compound, symmetry, case, theory, remark, result, measured
rock-salt cadmium selenide, -, (001) plane strained biaxially by +2%, optB88-vdW, -, "density of states within about 0.2 eV of the Fermi level 0.344 states/eV per atom; mean Fermi velocity 3.786 10⁵ m/s; energy relative to the unstrained cell 6.272 meV/atom; mean in-plane stress, positive in tension 2.126 GPa", -
VZn3, "Cmcm, orthorhombic", -, SevenNet-0 (machine-learned potential), -, volume 15 Å³ per atom, VZn3 (Pm-3m): volume = 14.24 Å³/atom (diffraction)
ZrTeS4, "C2/m, monoclinic", -, HSE06+D3, -, volume 24 Å³ per atom, -
MgZn3S3Se, "R3m, rhombohedral", -, SOGGA, -, volume 21 Å³ per atom, -
In4GaN2Sb3, "R3m, rhombohedral", -, PET-OMat-S (machine-learned potential), -, formation energy 0.2 eV per atom, -
Al5PAsSb3, "Imm2, orthorhombic", -, WC, -, calculated smallest direct gap 0.894 eV, -
BaNa2SnS2Se2, C2, -, LDA, doubtful: it includes the strain energy of another functional's geometry, formation energy -1.2 eV per atom, -
Ba3S2Se, P-3m1, -, PBEsol, -, elastic Debye temperature 238.6 K, -